Task: estimate the GW (G₀W₀@PBEsol) result for SbGa₃Se₄Te₂ in Cm (ε = +1.6% along [100], all other strain components zero).
Answer: calculated E_g (direct) 1.817 eV

Task: estimate the DD-RSH-CAM result for NCl in P-1.
Answer: calculated E_g (direct) 7.499 eV

Q: What does DD-r2SCANH+SOC give for cubic Hf₃N₄ (+3% (110) biaxial strain, out-of-plane dimension fixed)?
A: The calculated E_g (direct) is 1.953 eV.
As measured, unstrained Hf3N4 (cubic (c-Hf3N4), I-43d) has a band gap of 1.8 eV.

Q: What does GW (G₀W₀@HSE06) give for ilmenite-type LiNbO₃ in R3̄ (+0.75% [11̄00] uniaxial strain)?
A: The calculated E_g (direct) is 6.389 eV.
Experiment gives unstrained LiNbO3 (R3c) a smallest direct gap of 4.3 eV (single crystal, 298 K, direct transition).

Q: What does LDA give for PbSnSe₂ in P1̄?
A: The calculated E_g (direct) is 0.663 eV.

Task: estimate the CAM-B3LYP result for wurtzite-stannite MgCu₂SiS₄.
Answer: calculated E_g (direct) 6.075 eV
When it is measured, the band gap is 3.2 eV (powder, UV/Vis/NIR diffuse reflectance).

Q: What does HSEsol give for C₄H₂₀B₄Cl₂N₂O₆ in P1̄ (under 2 GPa pressure)?
A: The calculated E_g (direct) is 5.278 eV.

Q: What does PBEsol give for CsRbCa₂P₂ in P4mm?
A: The calculated E_g (direct) is 1.814 eV.

Q: What does DD-RSH-CAM give for BaBi₂HfO₆ in R3?
A: The calculated E_g (direct) is 4.726 eV and the median of the energy distribution of optical transitions is 8.166 eV.

Q: What does LDA give for Pb₃ZnSTe₃ in R3m (keeping the Cd₃ZnSTe₃ lattice) (remark: doubtful: a control may not isolate what it is meant to, or may not be quite as described)?
A: The calculated E_g (direct) is 0.507 eV.

Task: estimate the HSE06 result for Sc₂OS₂ in P4/nmm (+3.6% (001) biaxial strain, out-of-plane dimension fixed).
Answer: calculated E_g (direct) 1.118 eV

Q: What does PBEsol give for Al6MoO12 in R-3?
A: The calculated E_g (direct) is 2.528 eV.

Q: What does HSE06 give for SrSbVO₅ in P1̄ (biaxial ε_∥ = -2%, (100) plane)?
A: The calculated E_g (direct) is 3.651 eV, the total energy per atom referenced to zero strain is 3.059 meV per atom and the mean in-plane stress σ_∥ (positive = tensile) is -1.354 GPa.

Task: estimate the r2SCANh result for Sr₃SiO in Imma (biaxial ε_∥ = +0.5%, (100) plane).
Answer: calculated E_g (direct) 0.760 eV
In experiments on unstrained Sr3SiO (Pnma), the band gap is 0.84 eV (powder, diffuse reflectance).

Task: estimate the HSE06 result for K₂CAs₂ in I4/mmm.
Answer: calculated E_g (direct) 2.134 eV and median of the energy distribution of optical transitions 3.285 eV

Q: What does evGW@r2SCAN give for SbGa₃Se₆ in P2₁/m?
A: The calculated E_g (direct) is 1.818 eV.

Task: estimate the PBEsol0 result for TiSn₃S₈ in R3̄m.
Answer: calculated E_g (direct) 2.114 eV

Q: What does DD-RSH-CAM give for CIn4Cl6O in R3m (at 1 GPa)?
A: The calculated E_g (direct) is 3.593 eV.

Q: What does HSE06 give for Pb3SeTe2 in P-3m1?
A: The calculated E_g (direct) is 1.085 eV.

Q: What does HSE06 give for Y₄SiO₈ in C2/m?
A: The calculated E_g (direct) is 5.216 eV.

Q: What does r2SCAN give for rutile MgF₂ (biaxial ε_∥ = -3%, (001) plane)?
A: The calculated E_g (direct) is 8.318 eV.
In the lab, unstrained MgF2 (P42/mnm) shows an optical gap of 11.8 eV (single crystal).

Q: What does evGW0@r2SCAN give for SrYF5 in P4/mmm (on the lattice of SrLaF5)?
A: The calculated E_g (direct) is 9.918 eV.

Task: estimate the HSE06 result for monoclinic ZrO₂ (+1.5% [010]/[100] shear strain).
Answer: calculated E_g (direct) 5.342 eV, total energy per atom referenced to zero strain 1.088 meV per atom and tangential stress 1.975 GPa
Experiment gives unstrained ZrO2 (monoclinic, P21/c) a smallest direct gap of 5.3 eV (electron energy loss spectroscopy).

Task: estimate the TASK result for CsTaSb₂O₈ in C2/m.
Answer: calculated E_g (direct) 3.516 eV